DFT results

Task: estimate the SevenNet-0+D3(BJ) (machine-learned potential) result for AuBS2 (I-42d).
Answer: cell volume per atom 15 A^3/atom

Measurements on unstrained Ag (Fm-3m) find a volume of 16.87 Å³/atom (diffraction).
Q: What does EAM (force field) give for fcc elemental silver ((111) biaxial strain, ε = -1.5%)?
A: The cell volume per atom is 17 A^3/atom.

Q: What does r2SCAN meta-GGA give for the Ti-Ru-Ni-Al compound Ti2RuNiAl2 (P-6m2)?
A: The cell volume per atom is 14 A^3/atom.

Task: estimate the HSE06+D3 result for Zn2SCl2 (P-3m1).
Answer: cell volume per atom 19 A^3/atom

Q: What does SevenNet-0 (machine-learned potential) give for the titanium nickel silicide TiNiSi4 (P4/mmm) ((100) biaxial strain, ε = +1.6%)?
A: The cell volume per atom is 15 A^3/atom.

Task: estimate the HSE12s result for chalcopyrite-type zinc silicon phosphide.
Answer: cell volume per atom 19 A^3/atom

Q: What does r2SCAN meta-GGA give for the lead germanide Pb2Ge3 (R-3m)?
A: The cell volume per atom is 29 A^3/atom.

Task: estimate the r2SCAN meta-GGA result for the scandium zirconium aluminum nitride Sc2ZrAlN (P4/mmm).
Answer: cell volume per atom 17 A^3/atom

Task: estimate the TM result for the Ta-Pt-Al compound TaPt6Al (P4/mmm).
Answer: cell volume per atom 15 A^3/atom

Task: estimate the HSE12s+SOC result for the Cu-Sn compound Cu5Sn (P2/m).
Answer: cell volume per atom 14 A^3/atom

Task: estimate the r2SCAN meta-GGA result for the tungsten tantalum carbide WTaC2 (P-3m1).
Answer: cell volume per atom 11 A^3/atom

Task: estimate the SOGGA result for ScAl3N4 (Amm2) (-2.4% uniaxial strain along [010]).
Answer: cell volume per atom 11 A^3/atom

Task: estimate the HSE06 hybrid DFT result for Sr3As2 (P-3m1) (remark: doubtful: it relaxed to a cell whose proportions differ from the given one's by over 8%).
Answer: cell volume per atom 34 A^3/atom

Task: estimate the r2SCAN meta-GGA result for Ti3Fe2Ga (P4/mmm).
Answer: cell volume per atom 14 A^3/atom

Task: estimate the GFN1-xTB (tight binding) result for Si5C2Ge3 (R3m) (external pressure of 4 GPa).
Answer: cell volume per atom 17 A^3/atom

Task: estimate the SOGGA11 result for the Ru-Pt-Cu-Al compound Ru2PtCuAl2 (C2).
Answer: cell volume per atom 14 A^3/atom